Formula  Space group  Case  Functional  Remark  Result  experiment
AsBaCd2P  P4mm  -  r2SCAN  -  calculated band gap 0.6 eV  -
AsGa5InP5  P3m1  uniaxial [0001] strain of +2%  r2SCAN  doubtful  mean electronic relative permittivity 10.27  -
O3Pb2  Cmcm  uniaxial [100] strain of +2%  PBE+D3  -  mean electron effective mass 0.58 electron masses  -
GeSbScTe4  -  two-dimensional (2D) nanosheet  r2SCAN  doubtful  electron affinity 4.5 eV  -
NSiTi  I41md  +1.6% (001) biaxial strain, out-of-plane dimension fixed  PBE  -  net magnetic moment 0.2 μB per atom  -
Fe6Co  C2/m  +0.8% biaxial strain in the (001) plane  PET-OMat-S (machine-learned potential)  -  volume 12 Å³ per atom  -
B2CLuNi2  I4/mmm  -  PET-OMat-S (machine-learned potential)  -  formation energy -0.5 eV per atom  -
TiO2  R32  on the lattice of SnO2  PBE  -  lowest optical phonon at the zone centre (negative if imaginary) 114.0 cm⁻¹; mean electronic relative permittivity 3.035; long-wavelength refractive index (mean over directions) 1.742; birefringence (extraordinary less ordinary index) 0.054  unstrained TiO2 (P42/mnm): electronic permittivity 6.34 (average over crystal directions); unstrained TiO2 (anatase, I41/amd): refractive index 2.55 (visible); unstrained TiO2 (rutile, P42/mnm): size of the birefringence 0.287 (mean value)
CuFe2Ni2Pt3  Pmmm  -  EAM (force field)  not the ground state  volume 12 Å³ per atom  -
ordered Cd0.5Hg0.5S0.5Te0.5  Pmm2  -  PET-MAD-S 1.6 (machine-learned potential)  -  formation energy -0.4 eV per atom  -
NiTi martensite  -  -1.5% (010) biaxial strain  PBE  without LO-TO splitting  highest zone-center phonon frequency 249 cm⁻¹  -
Fe3La2Ru3Si4  P2/m  -1.5% axial strain along [010] at fixed cross-section  PBEsol  -  density of states within about 0.4 eV of the Fermi level 0.837 states/eV per atom; spin polarisation near the Fermi level -40.92 %; largest spin moment on one atom 1.298 μB; uniaxial stress, positive in tension -4.093 GPa  -
ordered WSe0.25Te1.75  P3m1  -  optB88-vdW  doubtful: it includes the strain energy of another functional's geometry  formation energy 0.0 eV per atom  -
BP  Fmm2  -  rev-vdW-DF2  doubtful: the gap is so narrow that the bands may be crossed or inverted  calculated smallest direct gap 0.842 eV  BP (F-43m): smallest direct gap 4.25 eV (film, photo- and electroreflectance)
LiZn  R-3m  -  PBE+D3  -  calculated band gap 0.0 eV  -
Rb4SnO4  P-1  +2% uniaxial strain along [100]  PBEsol0  -  calculated band gap 4.3 eV  -
Te  P3221  -  GW (G0W0@PBE)  -  calculated smallest direct gap 1.206 eV  Te (hexagonal, P3121): band gap 0.34 eV
rhombohedral AlBiO3  R3c  at 2.5 GPa, initial structure P1  RPBE  doubtful: it includes the strain energy of another functional's geometry  enthalpy relative to the R3c structure -0.090 meV/atom  -
LiO3Os  R-3c  +3% (0001) biaxial strain, out-of-plane dimension fixed  RPBE  -  density of states within about 0.2 eV of the Fermi level 0.581 states/eV per atom  -
Al2CNTi4  P-3m1  -1% (0001) biaxial strain  PBEsol  -  volume 13 Å³ per atom  -
Ge4LaLiZn4  P4mm  -  PBEsol  -  formation energy -0.3 eV per atom  -
O3ScTi  Pm-3m  at 4 gigapascals  SCAN  -  density of states within about 0.2 eV of the Fermi level 0.522 states/eV per atom  -
tetragonal PtS  -  +1.5% (001) biaxial strain  r2SCAN  without LO-TO splitting  highest zone-center phonon frequency 471 cm⁻¹  -
O5SbTa  Pm  -  r2SCAN  -  volume 14 Å³ per atom  -